compound; space group; functional; remark; enthalpy of formation [eV atom⁻¹]; experimental value
Hf4MgN5; I4/m; MS0; doubtful: it includes the strain energy of another functional's geometry; -1.72; -
CdHgS2; R3m; PBEsol+D3(BJ); -; -0.47; -
AgIrLa; Imma; MS-PBEl; doubtful: it includes the strain energy of another functional's geometry; -0.36; -
InS2Y; Cmme; GGA-PBEsol; -; -1.26; -
Cu4Ni3Rh; I4/mmm; MACE-MPA-0 (machine-learned potential); -; 0.06; -
Au4In3Mn; I4/mmm; MACE-MPA-0 (machine-learned potential); -; -0.10; -
Ag2HgSSiTe3; Cm; HSE; doubtful: it includes the strain energy of another functional's geometry; -0.25; -
C3H5F5NNb; Pna21; rVV10; -; -1.37; -
Bi2CdS4; C2/m; GGA-PBEsol; -; -0.47; -
FeSn4; P4/mcc; MS1; -; 0.04; -
HgTi; P4/nmm; MS2; doubtful: it includes the strain energy of another functional's geometry; -0.11; -
GeInP; P63mc; GGA-PBEsol; -; 0.03; -
NbSb2Sr; R-3m; MS2; doubtful: it includes the strain energy of another functional's geometry; -0.43; -
Ge4Si3Sn3; Imm2; vdW-DF2; doubtful: it includes the strain energy of another functional's geometry; 0.18; -
Ge2P4SiSn; I-4; MS0; doubtful: it includes the strain energy of another functional's geometry; 0.22; -
BiNiPdSbSr; P4/nmm; LDA; doubtful: it includes the strain energy of another functional's geometry; -0.60; -
Cs3I4Rb; Im-3m; SCAN; -; -1.86; -
Sr3Al2Sn4; C2/m; HSE; -; -0.51; -
Hf3TaSiGe; Aem2; r²SCAN; -; -0.69; -
C4CoKO4; I-4; GGA-PBEsol; -; -0.82; -
LaNa3S3; R-3; r²SCAN; -; -1.72; -
KScS2; P63/mmc; GGA-PBEsol; -; -1.80; -
hexagonal Mg2Ni; P6222; GGA-PBEsol; -; -0.15; formation enthalpy = -39.57 kJ/mol, or -0.1367 eV/atom (calorimetry)
MoGaO2; R-3m; GGA-PBEsol; -; -1.45; -
Ba5SrLa2Cd8; I4/mmm; WC; doubtful: it includes the strain energy of another functional's geometry; -0.32; -
AlIrSrZr; F-43m; RPA@r²SCAN; -; -0.22; -
CaInLaSn; Amm2; SG4; -; -0.66; -
AuCl3Mg; R-3; r²SCAN+D3(BJ); doubtful: it includes the strain energy of another functional's geometry; -1.31; -
Ge2Mo5Ti; P-4m2; LDA; doubtful: it includes the strain energy of another functional's geometry; -0.31; -
AlGa3N3Sb; Pm; r²SCAN; -; -0.42; -
YPt2P2; P4/nmm; HSE; doubtful: it includes the strain energy of another functional's geometry; -1.09; -
C2CrN2W3; P-6m2; optB86b-vdW; -; -0.30; -